Computed values

## BaCaPb (Pnma), at 2 GPa
r²SCAN results
computed band gap: 0.5 eV

## IrCu7 (P4/mmm), +3.6% shear strain between [100] and [001]
GGA-PBEsol results
density of states N(E) averaged over approximately E_F ± 0.2 eV: 0.468 states/eV per atom
elastic strain energy: 4.787 meV per atom
σ_shear: 3.612 GPa

## C4H12CuN2O4 (P21/c)
PBEsol+D3(BJ) results
electron effective mass m*: 4.71 mₑ

## Al6N5P (R3)
HSE results
formation enthalpy: -1.2 eV atom⁻¹

## xenon (Im-3m), at 4 GPa
HSE06+D3 results
computed minimum vertical band gap: 7.665 eV
enthalpy relative to the fcc phase: 18.81 meV per atom
observed: Xe (Fm-3m) at ambient pressure: band gap = 9.3 eV (6 K, Wannier fit to the exciton series in reflectivity)

## Hf2Ti2In (Pmmm), -1% biaxial strain in the (001) plane
r²SCAN results
a: 3.175 Å
lattice constant b: 4.017 Å
unit-cell edge length c: 15.62 Å
D_calc: 9.460 g/cc
mean distance to the closest neighbouring atom: 2.966 Å
minimum first-shell coordination distance d_min of Hf: 2.914 Å

## ZrGe5N8 (I-4)
GGA-PBEsol results
formation enthalpy: -0.3 eV atom⁻¹

## Mo2VN (P63/mmc)
SevenNet-0 (machine-learned potential) results
bulk modulus: 317 GPa